## AlBP₂, atomically thin sheet
r²SCAN results
electron affinity: 3.52 eV

## Cs2Te (Pnma), (110) surface, 9.7 Å film
PBEsol results
electron affinity: 1.45 eV
measured: Cs2Te (Pnma): electron affinity = 0.2 eV (p-type)

## CdH2O2 (P-3m1), sheet, 4 layers
LDA results
electron affinity: 2.72 eV

## scheelite CaO₄W, (001)-oriented surface, 11.5 Å thick layer
HSE06@PBE results
electron affinity: 3.04 eV

## Cs2TiBrICl4 (I4mm), (100) surface, 3.7 Å film
B3LYP results
electron affinity: 3.88 eV

## wurtzite InP, (101̄0)-oriented surface, 10.8 Å thick layer
PBEsol results
electron affinity: 4.13 eV
measured: InP (cubic, F-43m): electron affinity = 4.38 eV

## Ge₅SSeTe₃ (No. 8), (010)-oriented surface, 4.1 Å thick layer
PBE0@PBE results
electron affinity: 3.43 eV

## In5P2AsSb2 (R3m), (11-20) surface, 8.7 Å film
r2SCAN+rVV10 results
electron affinity: 3.93 eV

## 2H-CSi (No. 186), (101̄0)-oriented surface, 5.4 Å film with H-terminated surfaces
PBE+rVV10L results
electron affinity: 1.68 eV

## wurtzite ZnO (P63mc), (11-20) surface, 9.9 Å film
HSE06 results
electron affinity: 4.41 eV
measured: electron affinity = 4.38 eV ((11-20) face)

## In2GaAsSb2 (P3m1), (11-20) surface, 8.8 Å film
HSE06 results
electron affinity: 3.71 eV

## Sc3AlN4 (R-3m), (11-20) surface, 6.2 Å film
PBEsol results
electron affinity: 2.67 eV

## BiNa₆Sb (No. 187), (112̄0)-oriented surface, 10.9 Å thick layer
PBE+D3 results
electron affinity: 2.63 eV

## HfGeN2O (Cc), (010) surface, 12.5 Å film
TPSS results
electron affinity: 2.55 eV

## B₂MgO₆Sr₂ (No. 12), (100)-oriented surface, 12.0 Å thick layer
PBE results
electron affinity: 1.19 eV

## Al₂CO (No. 160), (112̄0)-oriented surface, 9.7 Å thick layer
r²SCAN results
electron affinity: 4.52 eV

## GeSe₄Sn (No. 10), atomically thin sheet, thickness 1 layer
LDA results
electron affinity: 5.57 eV

## GaSe, sheet
HSE06@PBE results
electron affinity: 3.23 eV

## MoSeTe (No. 164), atomically thin sheet, thickness 1 layer
HSE06@PBE results
remark: doubtful
electron affinity: 3.05 eV

## NiGa₂Se₄ (nickel gallium selenide) (No. 121), (101)-oriented surface, 4.9 Å thick layer
PBE results
electron affinity: 5.18 eV

## KHgAs (P63/mmc), (11-20) surface, 9.0 Å film
PBE+D3 results
electron affinity: 3.05 eV

## β-NaS, (112̄0)-oriented surface, 4.5 Å thick layer
PBE results
electron affinity: 2.09 eV

## Tl₂CdSnTe₄ (thallium cadmium tin telluride) (No. 121), (100)-oriented surface, 4.3 Å thick layer
r2SCAN+rVV10 results
electron affinity: 4.53 eV

## Pt3S2Se4 (C2/m), sheet, 2 layers
PBE0 results
electron affinity: 4.18 eV